Calculated properties

Formula  Space group  Case  Functional  Remark  V/N [Å³ per atom]  lab value
InRu2Nb  No. 225  -  DFT-r2SCAN  -  16.0  -
PtTi2Te6  No. 12  at 6 GPa  r2SCAN+rVV10  -  24.6  -
V7Ni  I4/mmm  -  DFT-PBEsol  -  12.6  -
ZnSn2Cd2Se5  No. 160  at 3 GPa  DFT-PBEsol  -  22.1  -
HfOCl2  No. 160  at 0.5 GPa  HSE06+D3  -  18.3  -
MgIr2Sn2  P-3m1  -  DFT-PBEsol  -  18.6  -
iridium diboride  No. 59  -  TPSS  -  9.5  -
Hg2CsP  No. 141  -  DFT-r2SCAN  -  45.5  -
In2PdMg5  No. 139  biaxial ε∥ = -0.5%, (001) plane  mBEEF  -  19.8  -
GaNa3I4  No. 139  -3% uniaxial deformation along [110]  DFT-HSE06  -  34.5  -
Ca2Au5Al2  P4/mmm  +1% biaxial strain in the (100) plane  BLYP  -  22.5  -
V11Co  Immm  +2.4% uniaxial strain along [001]  DFT-HSE06  -  12.7  -
Li8ZrSnO8  Amm2  -  DFT-PBEsol  -  10.5  -
Zn2Li9  No. 12  -  DFT-PBEsol  -  16.9  -
C28H16N2  C2/c  at 3 GPa  vdW-DF2  -  9.1  C28H16N2 (C2/c) at ambient pressure: volume = 10.38 Å³/atom (190 K, diffraction)
Ni2PtFe2Mn  No. 99  -  DFT-PBEsol  doubtful  11.9  -